tetragonal Na2SnBrI3 (I4mm, no. 107), at p = 3 GPa by PBEsol -> volume 36.0 Å³ per atom
C5H8O3 (C2/c) by optB88-vdW (remark: doubtful) -> hole mass (harmonic mean over directions) 3.114 m_e
C4N5S3 (P-1) by r²SCAN+D3(BJ) -> lattice constant a 4.154 Å, lattice constant b 8.401 Å, lattice constant c 9.912 Å, density 2.193 g/cm³, mean distance to the nearest neighbour 1.427 Å, shortest distance from S to its first shell of neighbours 1.620 Å [expt.: a = 4.446, b = 8.407, c = 9.671 Å (single crystal, 293 K, single-crystal X-ray diffraction, on the paper's own axes)]
tetragonal MoAl8 (I4/mmm, no. 139) by PBEsol -> density of states within about 0.2 eV of the Fermi level 0.501 states/eV per atom
CrTi2HfN4 (R3m) by PBEsol -> density of states within about 0.2 eV of the Fermi level 0.331 states/eV per atom, spin polarisation near the Fermi level -21.68 %, largest spin moment on one atom 2.109 μB
tetragonal Au2ZnGa3 (P4_2/mcm, no. 132) by PBEsol -> volume 18.5 Å³ per atom
tetragonal Y2PtZn (P4/mmm, no. 123), lattice fixed to that of Y2NiZn by r²SCAN+rVV10 -> density of states within about 0.2 eV of the Fermi level 0.528 states/eV per atom, mean Fermi velocity 4.928 10⁵ m/s
triclinic CuGe2O5 (P-1, no. 2) by PBEsol+SOC -> net magnetic moment 0.12 μB per atom
tetragonal Ti4Mn3Fe (I4/mmm, no. 139), I4/mmm chemical order, 42% hetero-pairs by r2SCAN -> density 6.617 g/cm³, mean distance to the nearest neighbour 2.557 Å, lattice constant a 4.184 Å, lattice constant c 23.64 Å
tetragonal MnNi3Co3Pt (P4mm, no. 99) by HSE06 (remark: doubtful: the cell isn't fully relaxed) -> net magnetic moment 1.64 μB per atom
tetragonal LaAgAuGa2 (P4/nmm, no. 129), lattice fixed to that of LaRhAuGa2 by PBEsol -> density of states within about 0.2 eV of the Fermi level 0.564 states/eV per atom
rhombohedral Pb2Y2ZnW2O12 (R-3, no. 148), +1% (0001) biaxial strain, out-of-plane dimension fixed by SevenNet-l3i5 (machine-learned potential) -> energy relative to the unstrained cell 2.431 meV/atom, mean in-plane stress, positive in tension 2.835 GPa
trigonal LaCu3Sb2 (P-3m1, no. 164) by LDA -> density of states within about 0.2 eV of the Fermi level 0.126 states/eV per atom
cubic Li2MoO4 (Fd-3m, no. 227) by HSE06 -> theoretical smallest direct gap 5.645 eV
rhombohedral Pt3AgSi6 (R-3m, no. 166) by r2SCAN -> formation energy -0.35 eV per atom
BaPdGa (P21/c) by SevenNet-0 (machine-learned potential) -> lowest optical phonon at the zone centre (negative if imaginary) 43.34 cm⁻¹
δ′-NbN (P63/mmc), +1.5% uniaxial strain along [11-20] by HSE06 -> theoretical band gap 0.00 eV [expt.: unstrained NbN (δ, cubic, Fm-3m): band gap 0 eV (a metal, no gap)]
tetragonal MnAg3 (P4/nmm, no. 129) by MS-B86bl -> theoretical band gap 0.00 eV
rhombohedral CdHg3S3Se (R3m, no. 160) by PBEsol -> formation energy -0.17 eV per atom
monoclinic AuCl3 (P2_1/c, no. 14), biaxial ε∥ = +2.25%, (001) plane by r²SCAN+D3(BJ) -> onset of strong absorption (10 per μm) 1.905 eV, reflectance at 589 nm 27.35 %, refractive index at 589 nm 2.800, extinction coefficient at 589 nm 0.988, refractive index at 193 nm 1.690, extinction coefficient at 193 nm 0.471
Cd5Zn2Se2Te5 (R3m), +1.6% uniaxial strain along [0001] by r2SCAN -> mean transverse strain -0.472 %
rhombohedral La2OSeF2 (R-3m, no. 166), at p = 16 GPa by SevenNet-0 (machine-learned potential) -> volume 16.3 Å³ per atom
tetragonal LuSi2 (I4_1/amd, no. 141) by PET-MAD-S 1.6 (machine-learned potential) -> formation energy -0.49 eV per atom
chalcopyrite CuBSe2 (I-42d) by r²SCAN+D3(BJ)-ATM+SOC -> formation energy -0.19 eV per atom
orthorhombic HfZr2PtAu2Al3 (Amm2, no. 38) by r2SCAN -> volume 18.1 Å³ per atom
trigonal Nb2Ti3V4 (P-3m1, no. 164), biaxial ε∥ = +1%, (0001) plane by HSE06 -> theoretical band gap 0.00 eV
tetragonal BeNa2GeS4 (I-4, no. 82) by PET-OMat-S (machine-learned potential) -> elastic constant C44 25.44 GPa, Poisson's ratio (Hill average) 0.325, longitudinal speed of sound in a polycrystal 4.862 km/s, transverse speed of sound in a polycrystal 2.477 km/s, elastic Debye temperature 298.0 K
rhombohedral Sc5CuSe6S2 (R3m, no. 160), +1% (0001) biaxial strain, out-of-plane dimension fixed by HSE06 -> theoretical band gap 2.01 eV
trigonal V2CrRuN4 (P3m1, no. 156), ε_[1-100] = -3.6%, uniaxial by r2SCAN -> volume 8.5 Å³ per atom
foordite SnNb2O6, +4.5% (001) biaxial strain, out-of-plane dimension fixed by PBE0 -> theoretical band gap 3.58 eV [expt.: unstrained SnNb2O6 (C2/c): band gap 2.4 eV]
trigonal AlGaN2 (P3m1, no. 156) by PET-OMAD-S (machine-learned potential) -> volume 10.9 Å³ per atom
tetragonal CoPd2Ni9 (P4/mmm, no. 123) by r2SCAN -> net magnetic moment 0.76 μB per atom